{"compound": "PbSnMgSe3", "space_group": "I4mm, No. 107", "method": "PBEsol+SOC", "remark": "doubtful: it includes the strain energy of another functional's geometry", "formation energy [eV per atom]": -0.7}
{"compound": "MgCdS2", "space_group": "P3m1", "method": "AM05", "formation energy [eV per atom]": -1.0}
{"compound": "Co3Ni3Pt2", "space_group": "Pmmm, No. 47", "method": "DFT (r2SCAN)", "remark": "doubtful: it includes the strain energy of another functional's geometry", "formation energy [eV per atom]": -0.1}
{"compound": "Sc2PtCoGa4", "space_group": "Amm2, No. 38", "method": "DFT-PBEsol", "formation energy [eV per atom]": -0.7}
{"compound": "Zn3SnSe4", "space_group": "I-42m", "method": "DFT-PBEsol", "formation energy [eV per atom]": -0.5}
{"compound": "Rb2TlCl5", "space_group": "I4mm", "method": "TM", "formation energy [eV per atom]": -1.5}
{"compound": "Cd5Li4", "space_group": "I4/mmm, No. 139", "method": "DFT-PBEsol", "formation energy [eV per atom]": -0.2}
{"compound": "FeCo2Ni", "space_group": "P2/m, No. 10", "method": "AM05", "remark": "doubtful: it includes the strain energy of another functional's geometry", "formation energy [eV per atom]": 0.0}
{"compound": "Pb2HgS3", "space_group": "Immm, No. 71", "method": "vdW-DF-C09", "formation energy [eV per atom]": -0.6}
{"compound": "InGa3S4", "space_group": "R3m, No. 160", "method": "PET-OMAD-S+D3(BJ) (machine-learned potential)", "formation energy [eV per atom]": -0.7}
{"compound": "Mg2GeSe4", "space_group": "Fd-3m, No. 227", "method": "PET-OMat-S (machine-learned potential)", "formation energy [eV per atom]": -0.7}
{"compound": "A15 niobium-tin", "space_group": "Pm-3n, No. 223", "method": "PET-MAD-S 1.6 (machine-learned potential)", "formation energy [eV per atom]": -0.2, "expt.": "NbSn0.3333 (alloy, Pm-3n): formation enthalpy -21.59 kJ/mol, or -0.1678 eV/atom (298 K, Knudsen effusion mass spectrometry at high temperature)"}
{"compound": "Ba2Mg4AlSn3", "space_group": "P-4m2", "method": "DFT-PBEsol", "formation energy [eV per atom]": -0.4}
{"compound": "FeRh4CuGa2", "space_group": "P4/mmm, No. 123", "method": "AM05", "remark": "doubtful: it includes the strain energy of another functional's geometry", "formation energy [eV per atom]": -0.4}
{"compound": "ScTiP2", "space_group": "R-3m, No. 166", "method": "DFT (LDA)", "formation energy [eV per atom]": -1.4}
{"compound": "Zr3Hf3GeSi2", "space_group": "P-62m, No. 189", "method": "DFT (r2SCAN)", "formation energy [eV per atom]": -0.8}